Formula  Symmetry  Functional  Volume per atom [A^3/atom]  observed
rhombohedral Al₂In₂P₃As  R3m  mBEEF  24  -
tetragonal Cd₂CuMgSe₄  I-42m  MACE-MPA-0 (machine-learned potential)  27  -
tetragonal Li₂GeMoN₄  I-4  HSE  12  -
C15 Co₂Ti  -  LDA  11  volume = 12.55 Å³/atom (diffraction)